Q: What does HSE06 give for the InGaS2 (100) surface in C2/c, #15 (11.7 Å thick)?
A: The calculated smallest direct gap is 0.469 eV.

Task: estimate the vdW-DF3-opt2 result for ZnPbF6 in R-3.
Answer: calculated smallest direct gap 1.882 eV

Task: estimate the r²SCAN+D3(BJ) result for AlAsSiS in P3m1, #156.
Answer: calculated smallest direct gap 2.398 eV

Q: What does r2SCAN give for the OsTlO3 (11-20) surface in R-3, #148 (5.4 Å thick) (remark: doubtful: the gap is so narrow that the bands may be crossed or inverted)?
A: The calculated smallest direct gap is 0.260 eV.

Task: estimate the HSE12s result for the KPF6 (11-20) surface in R-3, #148 (3.7 Å thick).
Answer: calculated smallest direct gap 10.11 eV

Q: What does r2SCAN give for B5N4P in I-4, #82?
A: The calculated smallest direct gap is 4.141 eV.

Task: estimate the HISS result for the (100) surface of Hg2ZnS3 in Cmc21 (12.1 Å film).
Answer: calculated smallest direct gap 2.353 eV

Task: estimate the rSCAN result for Li4ZnN2 in R-3m, #166.
Answer: calculated smallest direct gap 2.340 eV

Task: estimate the TM result for Hf3ZrTiSe10 in Cm, #8.
Answer: calculated smallest direct gap 0.339 eV

Q: What does HSE06 give for Mg2PbF6 in P-31m, #162?
A: The calculated smallest direct gap is 6.804 eV.

Q: What does PBEsol+D3(BJ) give for RbNaSe in P4/nmm, #129?
A: The calculated smallest direct gap is 1.926 eV.

Q: What does PBEsol give for the Rb2CdF2Cl2 (100) surface in I4/mmm, #139 (11.4 Å thick)?
A: The calculated smallest direct gap is 3.649 eV.

Q: What does HSE06 give for the BaS3 (100) surface in Aea2, #41 (3.4 Å thick)?
A: The calculated smallest direct gap is 2.111 eV.
In experiments on BaS3 (P-421m), the optical gap is 2.6 eV (give or take 0.1, at room temperature, from a Tauc plot of transmittance, on a polycrystalline film).

Task: estimate the PBEsol result for the Cs2SnBr4I2 (100) surface in I4/mmm, #139 (4.0 Å thick).
Answer: calculated smallest direct gap 1.574 eV
Experiment gives Cs2SnBr4I2 (alloy, Fm-3m) a band gap of 1.63 eV (film, from diffuse reflectance spectra).

Q: What does HSE06 give for MgZn5O6 in C2/m?
A: The calculated smallest direct gap is 3.122 eV.

Task: estimate the rMGGAC result for the zincblende BeO (110) surface (10.8 Å thick).
Answer: calculated smallest direct gap 6.868 eV
Measurements on bulk BeO (P63mc) find a band gap of 10.6 eV.

Q: What does PBEsol give for the CdS (11-20) surface in R3m, #160 (4.1 Å thick)?
A: The calculated smallest direct gap is 2.296 eV.
In the lab, bulk CdS (hexagonal, P63mc) shows a band gap of 2.42 eV.

Q: What does HSE12s give for AlBN2 in P-4m2?
A: The calculated smallest direct gap is 4.605 eV.

Task: estimate the PBEsol result for the (110) surface of Mg2ZnN2 in I4/mmm (6.6 Å film).
Answer: calculated smallest direct gap 1.080 eV

Q: What does HSE06 give for HgTl2SnI4 in C2/m, #12?
A: The calculated smallest direct gap is 2.473 eV.

Task: estimate the vdW-DF-C09 result for a 2D form of Ga2SeS in R3m, #160 (3 layers thick).
Answer: calculated smallest direct gap 1.624 eV

Q: What does evGW0@r²SCAN give for a 2D form of BSe in Fmm2, #42 (number of layers: 1)?
A: The calculated smallest direct gap is 5.451 eV.

Q: What does sX-LDA give for the (100) surface of SrCaHgP2 in Cmc21 (8.5 Å film)?
A: The calculated smallest direct gap is 0.923 eV.

Task: estimate the PBEsol result for the AgBi2S3F (010) surface in P2_1/m, #11 (7.9 Å thick).
Answer: calculated smallest direct gap 1.278 eV